Compound, Space group, Case, Theory, Remark, Result, experiment
monoclinic sodium metathioantimonite(001) surface, -, film 5.7 angstroms in thickness, HSE, -, theoretical band gap 1.86 eV, "bulk NaSbS2 (monoclinic, C2/c): band gap = 1.73 eV (powder, 300 K, UV-Vis diffuse reflectance)"
WCr4Al, F-43m, "Mn substituting for Cr, 1 in 16", DFT-LDA, -, "near-Fermi-level density of states (DOS, window half-width ≈ 0.4 eV) 0.792 states/eV per atom", -
ZrNbSi2As2, P4mm, "Ti substituting for Zr, 1 in 4", GGA-PBEsol, -, "near-Fermi-level density of states (DOS, window half-width ≈ 0.4 eV) 0.282 states/eV per atom", -
PrIrGe, Pnma, -, HSE12s, -, "near-Fermi-level density of states (DOS, window half-width ≈ 0.4 eV) 0.211 states/eV per atom; spin polarisation near the Fermi level -1.28 %; highest spin moment of any atom 2.003 Bohr magnetons", -
AgCuS (copper silver sulfide), Cmcm, "neutral missing silver atom (v_Ag), supercell size: 24 atoms, reference: pure elements", GGA-PBEsol, -, ΔEf -0.14 eV, -
K2P3, Fddd, "strontium-on-potassium substitution (Sr_K) (8-fold site), on 1 of 16 sublattice sites", GGA-PBEsol, -, energy of substitution -0.34 eV, -
Hf3Ti2S10, C2/m, "sheet, 1 layer", rVV10, -, enthalpy of formation -1.49 eV per atom, -
NiCu3Al, R3m, -, EAM (force field), without LO-TO splitting, top zone-centre optical mode 272 1/cm, -
SrAl, -, "(10-10) film, about 12 Å thick, with Ga for the outermost Al", GGA-PBEsol, -, theoretical band gap 0.00 eV, -
Hg6SSe5, Cm, "neutral native selenium interstitial (Se_i), supercell size: 24 atoms, reference: pure elements", HSE, doubtful: it includes the strain energy of another functional's geometry, ΔEf 1.33 eV, -
Ge3Si2, Imm2, "phosphorus-on-silicon substitution (P_Si) (site 2 of 4), on 1 of 20 sublattice sites", HSE, -, theoretical gap between the highest occupied and lowest unoccupied levels 0.000 eV, -
Ba2Zn3HgAl2Ge2, C2, -, GGA-PBEsol, -, enthalpy of formation -0.38 eV per atom, -
BaRh2In5, Immm, -, PET-OMAD-S (machine-learned potential), -, volume 23.5 Å³/atom, -
K2NiF4-type calcium orthosilicate(001) surface, -, film 5.8 angstroms in thickness, DFT-LDA, -, electron affinity χ 1.27 eV, -
CoPt2Ni2, I4mm, "neutral missing platinum atom (v_Pt) (next to 4 Co, 4 Ni and 4 Pt), supercell size: 25 atoms", EV93, -, "near-Fermi-level density of states (DOS, window half-width ≈ 0.4 eV) 1.270 states/eV per atom; spin polarisation near the Fermi level -58.29 %; total spin moment ms of the cell 19.18 Bohr magnetons; highest spin moment of any atom 1.926 Bohr magnetons", -
W3Ru3Pt2, Pmmm, "neutral platinum antisite on the tungsten site (Pt_W) (next to 4 Pt, 4 Ru and 4 W), supercell size: 32 atoms, reference: pure elements", GGA-PBEsol, -, ΔEf -0.14 eV, -
BaCu4As2, R-3m, -, GGA-PBEsol, -, cell parameter a 4.147 Å; c 24.43 Å; density 7.415 g/cm^3; average nearest-neighbor distance ⟨dNN⟩ 2.548 Å; shortest interatomic distance d_min 2.423 Å, "a = 4.234, c = 24.475 Å (diffraction)"
TaPd3(001) surface, Pmmn, film 9.7 angstroms in thickness, optB88-vdW, -, "near-Fermi-level density of states (DOS, window half-width ≈ 0.2 eV) 0.617 states/eV per atom", -
Zr3SSe3Te2, P3m1, "Sb substituting for Te (site 1 of 2), 1 in 8", DFT-LDA, doubtful: it includes the strain energy of another functional's geometry, energy of substitution 1.26 eV, -
YTiF6(001) surface, Fm-3m, film 8.2 angstroms in thickness, r²SCAN, -, ionization energy 4.65 eV, -
V4Fe5Ga, P4/mmm, -, GGA-PBEsol, -, polycrystalline shear wave velocity 3.177 km s⁻¹; Debye temperature from elastic constants 472.1 K, -
Si4C, I41/amd, "(101) surface, 10.4 Å film", HSE12s, -, "near-Fermi-level density of states (DOS, window half-width ≈ 0.2 eV) 0.242 states/eV per atom", -
Rb8SeSTe2, P2/m, -, MACE-MPA-0+D3(BJ) (machine-learned potential), -, bulk modulus B 15 GPa, -
YSc4Ni5, P4/mmm, -, SOGGA, -, "near-Fermi-level density of states (DOS, window half-width ≈ 0.4 eV) 0.700 states/eV per atom", -
FeMn5Pt4, Amm2, -, GGA-PBEsol, doubtful, magnetization M 1.15 μ_B/atom, -
Li2NiCuO4, P2/m, "cobalt-on-nickel substitution (Co_Ni), on 1 of 4 sublattice sites", GGA-PBEsol, doubtful, energy of substitution -0.54 eV, -
B4N3P, Amm2, "neutral missing boron atom (v_B) (next to 2 N), supercell size: 64 atoms", r2SCAN+rVV10, doubtful, total spin moment ms of the cell 0.333 Bohr magnetons; highest spin moment of any atom 0.021 Bohr magnetons, -
fergusonite lanthanum orthoniobate, -, -, DFT-LDA, -, theoretical minimum direct energy gap 3.948 eV, "band gap = 4.35 eV (monoclinic fergusonite, powder, UV-vis diffuse reflectance)"
SnS2 (stannic sulfide), R-3m, "free-standing 2D crystal, 3 layers thick", TASK, -, ionization energy 7.26 eV, SnS2 (P-3m1): ionisation energy = 6.54 eV
YbH2O2Cl, P21/m, "(010) surface, 7.0 Å film", r²SCAN, -, vacuum work function 7.11 eV, -
In2GaSbP2, C2/m, -, rMS-RPBEl, doubtful: it includes the strain energy of another functional's geometry, enthalpy of mixing ΔH_mix from the C2/m end members In2GaSb3 and In2GaP3 8.783 meV atom⁻¹, -
Sr3Cu2In4(110) surface, C2/m, film 17.2 angstroms in thickness, HSE, doubtful: it includes the strain energy of another functional's geometry, surface energy γ 0.65 J/m^2, -